When NbMnSi [Pnma] is calculated with DFT-r2SCAN, the volume is 14.1 Å³/atom. In experiments on NbMnSi (P-62m), the volume is 14.07 Å³/atom (diffraction).

When La2SiO4 [Pc] is calculated with DFT-r2SCAN, the net moment is 0.00 μB/atom.

We ran DFT-r2SCAN on NaLaScTaO6 [Pc] and found that its volume is 12.7 Å³/atom.

When Ni2C [Pnnm] is calculated with the RPA on formation and cohesion (on r2SCAN's orbitals), the formation energy by the RPA is 0.24 eV per atom and the cohesive energy by the RPA is 4.97 eV per atom.